- BaRbSb [F-43m]: DFT-HSE06 computed direct band gap 2.31 eV, computed energy gap including spin-orbit interaction 2.05 eV
- Pb2SnGeTe4 [Cm]: DFT-HSE06 computed direct band gap 0.91 eV, mass density 7.11 g/cm³
- orthorhombic GeSe: DFT-HSE06 computed direct band gap 0.37 eV, computed energy gap including spin-orbit interaction 0.31 eV; vs observed: smallest direct gap = 1.15 eV (single crystal, room-temperature absorption), band gap = 1.0 eV (single crystal, optical absorption)
- Be3C4Mg2W [P-3m1]: DFT-HSE06 computed direct band gap 1.76 eV, computed energy gap including spin-orbit interaction 1.39 eV, mass density 5.13 g/cm³, energy above the convex hull of competing phases 208 meV per atom